Simulation summary

IrAl2 [Cmcm], (001) surface, 17.8 Å film by GGA-PBEsol -> work function 4.28 eV
LaRh2P2 [I4/mmm] by optB88-vdW -> density of states within about 0.2 eV of the Fermi level 0.429 states/eV per atom
Sr2AuIn3 [Cm], point defect V_{Au} (q = 0), vs. pure elements, 24 atoms/cell by PET-OMat-S (machine-learned potential) -> formation energy 1.68 eV
BaCu2Ge [C2/m] by HISS -> computed band gap 0.00 eV
YLu3Cu4C4 [I-42m] by GGA-PBEsol -> volume 14.8 Å³ per atom
LaBiAl2O6 [Imm2], point defect Si_{Bi}, 1 out of 4 by GGA-PBEsol (remark: doubtful: the result may have an error that comes from the set-up or the analysis) -> largest spin moment on one atom 0.185 μB
cadmium(II) chloride (CdCl2) [R-3m] by r2SCAN+D3(BJ) (remark: doubtful) -> hole mass (harmonic mean over directions) 1.310 m_e
delafossite silver aluminum oxide [R-3m], (10-10)-oriented surface, 6.7 Å slab by r²SCAN -> mean distance to the nearest neighbour 1.900 Å, distance between the film's outermost nuclei 5.803 Å, shortest distance between two atoms 1.803 Å
CaRu2O6 [P-31m] by SevenNet-0 (machine-learned potential) -> bulk modulus 93 GPa
ZrFe6Ge6 [P6/mmm], point defect V_{Fe} (q = 0), cell size N_atoms = 39 by r²SCAN (remark: not the ground state) -> density of states within about 0.4 eV of the Fermi level 0.516 states/eV per atom, spin polarisation near the Fermi level -14.59 %, net spin moment of the cell 37.97 μB, largest spin moment on one atom 2.497 μB
HfMoSn2Se8 [C2/m], sheet, 1-layer slab by r²SCAN (remark: not the ground state) -> work function 6.01 eV
KLiTlSb [R3m], (11-20)-oriented surface, 9.4 Å slab by N12 -> electron affinity 2.56 eV
InAlSe3, sheet by DFT-LDA (remark: doubtful) -> ionization energy 6.38 eV
6H-lead(II) iodide [P3m1], sheet, N = 3 layers by r2SCAN+D3(BJ) -> computed smallest direct gap 2.766 eV; vs experimental value: PbI2 (R-3m): band gap 2.8 eV (film, 2 layers, scanning tunnelling spectroscopy)
LiSc2TaO6 [R3] by r2SCAN+D3(BJ)-ATM -> computed widest gap near the Fermi level 4.736 eV, computed gap between filled and empty levels 4.736 eV
LaAu2Zn2 [I4/mmm], point defect In_{Zn}, 1 out of 10 by r²SCAN -> substitution energy -0.09 eV
ordered Na0.5Li0.5H3Si2O6 [Cc] by AK13 -> electron effective mass 0.68 electron masses
Zr2Ti3NbN6 [Pm], point defect Zr_{Ti} (q = 0) (site 3 of 3), cell size N_atoms = 24 by MVS -> density of states within about 0.4 eV of the Fermi level 0.369 states/eV per atom
VPd4Ni3Ge4 [P-4m2], point defect Li_{Ni} (site 3 of 3), 1 out of 12 by r²SCAN -> density of states within about 0.4 eV of the Fermi level 0.432 states/eV per atom, spin polarisation near the Fermi level -12.70 %, net spin moment of the cell 9.728 μB, largest spin moment on one atom 1.852 μB
alpha-hafnium, (0001)-oriented surface, 15.0 Å slab by GGA-PBEsol -> density of states within about 0.2 eV of the Fermi level 1.074 states/eV per atom
ordered Mg0.4Cd0.6S0.6Se0.4 [R3m], (11-20)-oriented surface, 8.3 Å slab by r2SCAN+D4 -> electron affinity 3.81 eV
Sn3Mg2Se2Te3 [Immm] by PET-MAD-S 1.6 (machine-learned potential) -> volume 28.0 Å³ per atom
Ag2GeS3 [Cm], point defect Ru_{Ag}, 1 out of 12 by HSE -> computed widest gap near the Fermi level 1.002 eV, computed gap between filled and empty levels 0.000 eV; vs experimental value: Ag2GeS3 (Cmc21): optical gap 2.04 eV (extrapolated as for an indirect gap, at an unstated temperature, by diffuse reflectance, on a polycrystalline sample)
AuCoS2 [P6_3/mmc] by GGA-PBEsol -> formation energy -0.42 eV per atom
NbCo2 [Fd-3m], point defect Au_{Nb}, 1 out of 8 by HSE -> spin polarisation near the Fermi level 2.62 %, largest spin moment on one atom 2.174 μB
ordered In0.75Ga0.25P0.25Sb0.75 [R3m], (11-20)-oriented surface, 4.4 Å slab by GGA-PBEsol -> electron affinity 3.76 eV
CaLaCuTe3 [Cmcm], point defect Li_{Cu}, 1 out of 6 by r2SCAN+D4 -> substitution energy -1.52 eV
La4AuAg2Ga [R-3m], (10-10)-oriented surface, 4.6 Å slab by SG4 -> computed band gap 0.00 eV
ScFe6Ge4 [R-3m], (0001) surface, 13.1 Å film by r2SCAN+rVV10 (remark: not the ground state) -> density of states within about 0.2 eV of the Fermi level 0.467 states/eV per atom, spin polarisation near the Fermi level -0.55 %, largest spin moment on one atom 2.908 μB
wurtzite zinc(II) selenide [P6_3mc], point defect Re_{Zn}, 1 out of 24 by vdW-DF-cx (remark: doubtful: the moment doesn't fit the electron count, so bands are partly filled on this k-mesh) -> net spin moment of the cell 0.748 μB, largest spin moment on one atom 0.429 μB
La2NiN2 [I4/mmm], point defect C_{N}, 1 out of 10 by PBEsol+DMFT -> largest lasting moment of a d shell in the paramagnet 0.238 μB, largest instantaneous moment of a d shell 1.036 μB
Pt5Ni [P-62m], (10-10) surface, 16.3 Å film by r²SCAN (remark: doubtful) -> work function 5.22 eV